| formula | space group | system | method | remark | result | experiment |
|---|---|---|---|---|---|---|
| Ti3MoAl2 | P-3m1 | - | revTPSS | doubtful: it includes the strain energy of another functional's geometry | formation energy from the elements -0.39 eV atom⁻¹ | - |
| FeSi2 | Fm-3m | - | PBEsol+DMFT | - | max. long-lived d moment (PM state) 0.301 μB; instantaneous d-shell moment (maximum over sites) 1.602 μB; quasiparticle mass enhancement 1.345 | - |
| Ba2CaTa2O8 | R-3m, no. 166 | - | DFT-LDA | doubtful: it includes the strain energy of another functional's geometry | formation energy from the elements -3.18 eV atom⁻¹ | - |
| BaAuAl2Ge | I4mm, no. 107 | - | DFT (r2SCAN) | - | formation energy from the elements -0.61 eV atom⁻¹ | - |
| I8BrCl3 | P1 | -0.75% biaxial strain in the (100) plane | HSE06+D3(BJ) | without LO-TO splitting | highest-frequency Γ mode without LO–TO splitting 341 1/cm | - |
| Cd4HgSTe4 | R3m, no. 160 | - | Stillinger-Weber (force field) | - | cell volume per atom 31.9 Å³ per atom | - |
| InAl2N3 | P-3m1, no. 164 | 6 GPa | hybrid DFT (HSE06) | - | calculated energy gap 4.02 eV | - |
| VGe2W3 | P4/mmm, no. 123 | - | DFT (r2SCAN) | - | formation energy from the elements 0.26 eV atom⁻¹ | - |
| NbRuIrCo | Pmmm, no. 47 | - | DFT (PBEsol) | - | formation energy from the elements -0.34 eV atom⁻¹ | - |
| WPtAu | I4mm | on the lattice of WPtNi | r2SCAN+rVV10 | - | ρλ product along [001] 12.10 10⁻¹⁶ Ω m² | - |
| CdZn2S3 | P3m1, no. 156 | +0.8% biaxial strain parallel to (11-20) | PBE0@PBE | - | calculated energy gap 3.22 eV | - |
| Hf3TiO8 | C2/m | -2.4% biaxial strain in the (001) plane, other dimensions held | DFT (PBEsol) | without LO-TO splitting | highest-frequency Γ mode without LO–TO splitting 840 1/cm | - |
| Ga3PSb2 | P3m1, no. 156 | +3% [0001]/[11-20] shear strain | optB86b-vdW | - | density of states within about 0.2 eV of the Fermi energy 0.050 states/eV per atom | - |
| Mg2Sn2P3As | C2, no. 5 | +2.25% biaxial strain parallel to (001) | hybrid DFT (HSE06) | - | calculated direct band gap 1.663 eV; E_strained − E_unstrained 7.918 meV per atom; mean in-plane stress σ_∥ (positive = tensile) 2.177 GPa | - |
| Cs2HgI | Cmcm | - | DFT (r2SCAN) | - | cell volume per atom 56.6 Å³ per atom | - |
| SnZn4Te2Se3 | Cm, no. 8 | - | PET-OMAD-S (machine-learned potential) | - | lowest ω_opt(Γ) (< 0 if imaginary) 35.52 1/cm | - |
| Ga3AlAs3Sb | R3m, no. 160 | - | DFT (PBEsol) | doubtful | lattice thermal conductivity parallel to c (300 K) 15.63 W m⁻¹ K⁻¹ | - |
| Ag (silver) | - | under uniaxial strain of +2% in the [110] direction | DFT-LDA | - | density of states within about 0.2 eV of the Fermi energy 0.256 states/eV per atom; mean Fermi speed 14.37 10⁵ m/s; direction-averaged Drude plasma frequency 9.360 eV; ρ × λ (directional average) 8.156 10⁻¹⁶ Ω m²; E_strained − E_unstrained 1.452 meV per atom; applied uniaxial stress (σ > 0 for tension) 1.961 GPa | unstrained Ag (Fm-3m): plasma energy 9.01 eV (Drude fit by eye to infrared optical constants) |
| Ta2Nb2Pt | Cm, no. 8 | - | r2SCAN+SOC | - | density of states within about 0.4 eV of the Fermi energy 0.761 states/eV per atom; ΔE_mix vs. I4/m Ta4Pt and I4/m Nb4Pt -0.440 meV per atom | - |
| HfPdNiGa | F-43m, no. 216 | - | DFT-LDA | - | formation energy from the elements -0.65 eV atom⁻¹ | - |
| B4N2PAs | P3m1, no. 156 | 3 GPa | DFT (r2SCAN) | without LO-TO splitting | highest-frequency Γ mode without LO–TO splitting 1009 1/cm | - |
| Sc2RuCo | P4/mmm, no. 123 | - | DFT (PBEsol) | - | cell volume per atom 15.2 Å³ per atom | - |
| SrCuNiZn2 | Cmcm, no. 63 | cell parameters taken from SrNiAuZn2 | r2SCAN+rVV10 | - | density of states within about 0.2 eV of the Fermi energy 0.520 states/eV per atom | - |
| ZrPtGe | F-43m, no. 216 | -4.5% biaxial strain parallel to (001) | hybrid DFT (HSE06) | - | calculated energy gap 1.39 eV | - |